Simulation summary

Calculations on Sc3YIn2Ga3N9 (space group P31m) (-3% uniaxial strain along [1-100]) with PBEsol yield a volume per atom of 11.1 Å3/atom. With PBE, we obtain for Y2Fe3Ge5 (space group Ibam) a volume per atom of 16.5 Å3/atom. With PBE, we obtain for Mg7SiN6 (space group Ibam) a volume per atom of 11.6 Å3/atom. Calculations on magnesium tin nitride (space group Ima2) with PET-OMat-S (machine-learned potential) yield a volume per atom of 17.3 Å3/atom. Calculations on Al2PAs (space group R3m) (+1.2% biaxial strain in the (0001) plane) with r2SCAN yield a volume per atom of 22.1 Å3/atom. Calculations on Pb2SnTiO6 (space group Fm-3m) (-0.75% biaxial strain in the (001) plane) with PET-MAD-S 1.6 (machine-learned potential) yield a volume per atom of 12.7 Å3/atom. With SCAN, we obtain for V2MoRu (space group Fm-3m) a volume per atom of 13.7 Å3/atom. Calculations on ScAlN2 (space group P4/mmm) with rSCAN yield a volume per atom of 10.0 Å3/atom. With PBE, we obtain for ZrVC2 (space group P4/mmm) a volume per atom of 11.1 Å3/atom. With PET-MAD-S 1.6 (machine-learned potential), we obtain for ZrTaSi2 (space group Pmm2) (at 2.5 GPa) a volume per atom of 16.6 Å3/atom. Calculations on anti-CdCl2-type cesium monoxide (space group R-3m) (-1.2% biaxial strain in the (0001) plane) with PBE yield a volume per atom of 37.5 Å3/atom. When unstrained Cs2O (R-3m) is measured, the volume is 33.10 Å³/atom (diffraction). With PET-OMat-S (machine-learned potential), we obtain for RhCoAl2 (space group C2/m) (remark: not the ground state) a volume per atom of 13.4 Å3/atom.